[DFT (r2SCAN)] MnP-type nickel monosilicide, biaxially strained by -0.5% in the (001) plane: length of lattice vector a = 5.117 angstrom, b-axis lattice constant = 3.293 angstrom, length of lattice vector c = 5.617 angstrom, D_calc = 6.090 g/cm3, average nearest-neighbor distance ⟨dNN⟩ = 2.261 angstrom, shortest bond length from Ni to its first coordination sphere = 2.261 angstrom; vs measured: NiSi (Pnma): a = 5.175, b = 3.332, c = 5.609 Å (diffraction, on the paper's own axes); unstrained NiSi (Pnma): density 5.93 g/cm³
[DFT (PBE)] MnFeNi₂ (Pmmm), biaxially strained by -1% in the (100) plane: length of lattice vector a = 2.647 angstrom, b-axis lattice constant = 3.397 angstrom, length of lattice vector c = 5.204 angstrom, D_calc = 8.099 g/cm3, average nearest-neighbor distance ⟨dNN⟩ = 2.510 angstrom, shortest bond length from Mn to its first coordination sphere = 2.528 angstrom
[DFT (PBEsol)] L12 Ni₃Mn, biaxially strained by -1% in the (111) plane: length of lattice vector a = 3.487 angstrom, D_calc = 9.046 g/cm3, average nearest-neighbor distance ⟨dNN⟩ = 2.453 angstrom, shortest bond length from Ni to its first coordination sphere = 2.453 angstrom, distance from Ni to its farthest first-shell neighbor = 2.479 angstrom, εzz (z normal to the (111) plane) = 0.534 %; vs measured: unstrained Ni3Mn (Pm-3m): a = 3.593 Å (diffraction)
[DFT (PBE)] In₅P₄As (I-4m2): length of lattice vector a = 4.246 angstrom, length of lattice vector c = 29.96 angstrom, D_calc = 4.753 g/cm3, average nearest-neighbor distance ⟨dNN⟩ = 2.592 angstrom
[DFT (PBEsol)] Ga₃PAsSb (P3m1), biaxially strained by -0.75% in the (0001) plane: length of lattice vector a = 4.027 angstrom, length of lattice vector c = 10.00 angstrom, D_calc = 5.165 g/cm3, average nearest-neighbor distance ⟨dNN⟩ = 2.429 angstrom, shortest bond length from Ga to its first coordination sphere = 2.362 angstrom, distance from Ga to its farthest first-shell neighbor = 2.641 angstrom
[PBE+U] AgMn₆VO₁₂ (R-3): length of lattice vector a = 10.63 angstrom, length of lattice vector c = 6.513 angstrom
[DFT (PBEsol)] InGaTe2 (P4/mmm): length of lattice vector a = 4.255 angstrom, length of lattice vector c = 5.975 angstrom, D_calc = 6.749 g/cm3, average nearest-neighbor distance ⟨dNN⟩ = 2.988 angstrom
[DFT (PBEsol)] Al₄PAs₂Sb (Pm), uniaxial strain ∥ [001]: +2.4%: length of lattice vector a = 5.660 angstrom, b-axis lattice constant = 4.063 angstrom, length of lattice vector c = 8.336 angstrom, D_calc = 3.556 g/cm3, average nearest-neighbor distance ⟨dNN⟩ = 2.459 angstrom, shortest bond length from As to its first coordination sphere = 2.460 angstrom